Computed values

Task: estimate the r²SCAN result for Cu₃Ge (copper germanide) [I4/mmm].
Answer: resistivity times mean free path, ρλ (in the basal plane) 8.595 10⁻¹⁶ Ω m²

Q: What does GGA-PBEsol give for ordered In₀.₂Ga₀.₆Al₀.₂As [Imm2]?
A: The energy of formation is -0.30 eV/atom.

Task: estimate the GGA-PBEsol result for WAg₃ [Pmmm].
Answer: Poisson's ratio (Hill average) 0.359, longitudinal speed of sound in a polycrystal 4.214 km/s, transverse speed of sound in a polycrystal 1.974 km/s and elastic Debye temperature 261.1 K

Q: What does PBE0 give for MgCN₂ (magnesium cyanamide) [R3̄m]?
A: The calculated band gap is 5.93 eV.

Task: estimate the SevenNet-0 (machine-learned potential) result for MgCdBe4Te6 [P3m1] (remark: without LO-TO splitting).
Answer: top optical phonon 461 cm-1

Q: What does GGA-PBEsol give for InGa₂BSb₄ [R3m]?
A: The lowest optical phonon at the zone centre (negative if imaginary) is 30.07 cm⁻¹.

Q: What does PET-OMat-S (machine-learned potential) give for Be₃CdZn₂S₆ [P3m1]?
A: The elastic constant C44 is 30.37 GPa, the Poisson's ratio (Hill average) is 0.284, the longitudinal speed of sound in a polycrystal is 5.859 km/s, the transverse speed of sound in a polycrystal is 3.216 km/s and the elastic Debye temperature is 406.2 K.

Q: What does r2SCAN+rVV10 give for ordered In₀.₇₅Ga₀.₂₅Se₀.₇₅S₀.₂₅ [Cm] (+1.5% uniaxial strain along [001])?
A: The calculated smallest direct gap is 0.861 eV.

Task: estimate the GGA-PBEsol result for GeSiC [Imm2] (+3% uniaxial strain along [100]).
Answer: volume 14.4 Å³/atom

Q: What does r2SCAN+D3(BJ) give for Sb₂SSeTe [P2₁/m] (+1% biaxial strain in the (010) plane) (remark: without LO-TO splitting)?
A: The top optical phonon is 269 cm-1.

Q: What does HSE06 give for ordered AuAlSTe₀.₅Se₀.₅ [P1]?
A: The calculated band gap is 2.45 eV.

Task: estimate the HSE06 result for NiCu5Sn2 [Amm2] (on the lattice of AgCu5Sn2).
Answer: calculated band gap 0.00 eV

Q: What does SOGGA11 give for Ca3GaO [Pm-3m]?
A: The density of states within about 0.4 eV of the Fermi level is 0.570 states/eV per atom and the highest zone-centre vibration of the computed cell is 314.4 cm⁻¹.

Q: What does rSCAN give for MgBePH [P3m1]?
A: The volume is 12.1 Å³/atom.

Measurements on CuGaSe1.5S0.5 (alloy, I-42d) at ambient pressure find a band gap of 1.87 eV (experimental value quoted from Samanta).
Q: What does GW (G0W0@HSE06) give for ordered CuGaSe₁.₅S₀.₅ [C2] (at 1 GPa)?
A: The calculated smallest direct gap is 1.588 eV.

Task: estimate the SCAN0 result for KSbSe₂ [R3̄m].
Answer: calculated smallest direct gap 2.429 eV